Computed values

With vdW-DF-cx, we obtain for a (001)-oriented surface of S<sub>4</sub>SnV (space group P2<sub>1</sub>/c, no. 14) (9.3 Å thick) a magnetic moment of 0.14 μB/atom. Calculations on a (11-20)-oriented surface of BaF<sub>6</sub>Mo (space group R-3m, no. 166) (3.7 Å thick) with DFT-PBEsol yield a magnetic moment of 0.25 μB/atom. With DFT-r2SCAN, we obtain for FeRh4Si2 (space group R-3m) a magnetic moment of 0.60 μB/atom. With DFT-PBEsol, we obtain for Cr<sub>2</sub>MnO<sub>8</sub>Ta (space group Cmmm, no. 65) (remark: not the ground state) a magnetic moment of 0.66 μB/atom. With WC, we obtain for O<sub>16</sub>TiV<sub>7</sub> (space group P1, no. 1) a magnetic moment of 0.29 μB/atom. Calculations on IrO<sub>4</sub>Rb<sub>4</sub> (space group I4/m, no. 87) with DFT-r2SCAN (remark: not the ground state) yield a magnetic moment of 0.33 μB/atom. With r2SCAN+rVV10, we obtain for CoNi<sub>4</sub>Pd<sub>4</sub> (space group I4/mmm, no. 139) a magnetic moment of 0.74 μB/atom. Calculations on a (010) slab of SnTa<sub>5</sub> (around 14 Å thick, {110} surface in the parent cubic setting, substitutional V on the outermost Ta sites) with DFT-PBEsol (remark: doubtful) yield a magnetic moment of 0.16 μB/atom. With DFT-PBEsol, we obtain for a (101)-oriented surface of Al<sub>3</sub>Co<sub>2</sub>Cu (space group P4/mmm, no. 123) (8.1 Å thick) a magnetic moment of 0.12 μB/atom. With DFT (LDA), we obtain for plutonium monoantimonide (space group Fm-3m, no. 225) a magnetic moment of 2.50 μB/atom. When it is measured, the net moment is 0.335 μB/atom (by magnetisation measurements). Calculations on Y2CoAl (space group P4/mmm) with DFT-HSE06 yield a magnetic moment of 0.25 μB/atom. With DFT-HSE06, we obtain for a (110)-oriented surface of Cs<sub>2</sub>Ni<sub>3</sub>S<sub>4</sub> (space group Fmmm, no. 69) (10.1 Å thick) a magnetic moment of 0.11 μB/atom. Calculations on Co2Pt3Cu (space group P4/mmm) with DFT-r2SCAN yield a magnetic moment of 0.84 μB/atom. With HSEsol, we obtain for D019 Fe3Ga (space group P63/mmc) a magnetic moment of 2.01 μB/atom. Calculations on a (11-20)-oriented surface of N<sub>4</sub>NbTa<sub>2</sub>V (space group P-6m2, no. 187) (7.2 Å thick) with MS-B86bl (remark: doubtful) yield a magnetic moment of 0.06 μB/atom. Calculations on Fe<sub>6</sub>GaMn (space group P-6m2, no. 187) with WC (remark: doubtful) yield a magnetic moment of 0.70 μB/atom. With DFT-HSE06, we obtain for a (010)-oriented surface of wolframite nickel tungstate (5.6 Å thick) (remark: not the ground state) a magnetic moment of 0.33 μB/atom. With DFT-r2SCAN, we obtain for a (110)-oriented surface of CoIr<sub>2</sub>Zn (space group P4mm, no. 99) (3.8 Å thick) a magnetic moment of 0.84 μB/atom. With DFT-r2SCAN, we obtain for the (010) surface of RbCo3O6 (space group C2/m) (16.8 Å film) a magnetic moment of 0.30 μB/atom. Calculations on a (100)-oriented surface of CuMnNi<sub>2</sub> (space group I4/mmm, no. 139) (5.4 Å thick) with DFT-r2SCAN yield a magnetic moment of 1.29 μB/atom. Calculations on the (110) surface of MgMnAu2 (space group Fm-3m) (6.8 Å film) with r2SCAN+rVV10 yield a magnetic moment of 1.15 μB/atom. Calculations on a sheet of Hf3VTe8 (space group R-3m) (1 layer) with rev-vdW-DF2 (remark: doubtful) yield a magnetic moment of 0.00 μB/atom. With DFT-r2SCAN, we obtain for rubidium hexafluororuthenate(V) (space group R-3m, no. 166) a magnetic moment of 0.38 μB/atom. With LDA+U, we obtain for a free-standing 2D crystal of Br<sub>6</sub>GeMn<sub>2</sub> (space group C2/m, no. 12) (2 ML) a magnetic moment of 1.11 μB/atom.